Computed values

formula; symmetry; case; expt.; functional; result
ZrSc4S; C2/c, monoclinic; at 0.5 GPa; -; BEEF-vdW; density of electronic states g(E) within roughly 0.4 eV on either side of the Fermi level 1.075 states/eV per atom
W5Te8; C2/m, monoclinic; -; -; PET-OMat-S (machine-learned potential); atomic volume 24.3 Å³ per atom
TiCaP2O8; C2/m, monoclinic; -; -; MACE-MPA-0 (machine-learned potential); atomic volume 12.8 Å³ per atom
Re4NbTa2; C2/m, monoclinic; -; -; PBEsol; Debye temperature from elastic constants 373.6 K
Al2In4N3As3; P3m1, trigonal; -; -; MACE-MPA-0 (machine-learned potential); atomic volume 20.0 Å³ per atom
Ni4SnS4; I-42m, tetragonal; -; -; r2SCAN; atomic volume 16.4 Å³ per atom
AuPTe; Cm; +1.2% uniaxial strain along [010]; -; MGGAC; density of electronic states g(E) within roughly 0.2 eV on either side of the Fermi level 0.245 states/eV per atom
TaS2; Pa-3; -; -; TM; density of electronic states g(E) within roughly 0.4 eV on either side of the Fermi level 0.882 states/eV per atom
VTiTa2O8; Cmmm, orthorhombic; -; -; PBEsol; magnetization M 0.22 Bohr magnetons per atom
ZrIn2I6; P-31m, trigonal; at 3 GPa; -; HSEsol; calculated bandgap energy 0.56 eV
Al3B5N8; P-6m2, hexagonal; at 4 GPa; -; r²SCAN+D3(BJ); atomic volume 10.3 Å³ per atom
Hg2Cd3Te5; R3m; -; -; r2SCAN; atomic volume 35.4 Å³ per atom
BiAgCs2Cl6 double perovskite; -; -; volume 31.43 Å³/atom (293 K, diffraction); HSE06; atomic volume 32.3 Å³ per atom
Ba2InGaO5; Cm; +1% biaxial strain in the (001) plane; -; r2SCAN; electron band mass 0.34 m0
SnZrPb2O6; Pmm2, orthorhombic; -1% biaxial strain in the (001) plane; -; DD-RSH-CAM; calculated direct band gap 4.641 eV
CuNiRu; Imm2, orthorhombic; at 2.5 GPa; -; r2SCAN; "density of electronic states g(E) within roughly 0.2 eV on either side of the Fermi level 1.369 states/eV per atom; mean Fermi speed 2.153 10⁵ m/s"